Computed values

In the lab, bulk CuNb2O6 (phase not stated) shows a band gap of 1.9 eV. Calculations on CuNb2O6(100) surface (P-1, #2) (10.9 Å thick film) with hybrid DFT (HSE06) (remark: not the ground state) yield a theoretical E_gap of 3.22 eV.

Calculations on Ru2Co5(10-11) surface (R-3m, #166) (11.0 Å thick film) with DFT (r2SCAN) yield a theoretical E_gap of 0.00 eV.

In the lab, bulk LiInS2 (orthorhombic, Pna21) shows a band gap of 3.57 eV (direct). With DFT-PBEsol, we obtain for β-NaFeO2-type LiInS2(100) surface (6.9 Å thick film) a theoretical E_gap of 1.84 eV.

With LDA (VWN), we obtain for In2Se (P-3m1, #164) a theoretical E_gap of 0.00 eV.

With hybrid DFT (HSE06), we obtain for Cu2HgGeS2Se2(110) surface (Fmm2, #42) (5.6 Å thick film) a theoretical E_gap of 1.97 eV.

Experiment gives MoSSe (P3m1) an optical gap of 1.68 eV (film, 1 layer, photoluminescence). Calculations on a freestanding sheet of MoSSe (Pmmn, #59) (1-layer slab) with HSE06+D3 yield a theoretical E_gap of 2.13 eV.

Measurements on bulk ZrO2 (P21/c) find a band gap of 5.5 eV. Calculations on ZrO2(110) surface (Pca2_1, #29) (10.9 Å thick film) with DFT (LDA) yield a theoretical E_gap of 3.49 eV.

Calculations on Co3Zn(11-20) surface (R-3m, #166) (5.0 Å thick film) with HISS yield a theoretical E_gap of 0.00 eV.

With hybrid DFT (HSE06), we obtain for Rh2AsSb(001) surface (P2_1/c, #14) (5.8 Å thick film) a theoretical E_gap of 0.00 eV.

Calculations on Zr2Pd3PtSi4 (C222) with DFT-PBEsol yield a theoretical E_gap of 0.00 eV.

Calculations on Zr2Sb(100) surface (I4/mmm, #139) (8.2 Å thick film) with r²SCAN+SOC yield a theoretical E_gap of 0.00 eV.

With hybrid DFT (HSE06), we obtain for Zr4Nb4Ni (I4/mmm) a theoretical E_gap of 0.00 eV.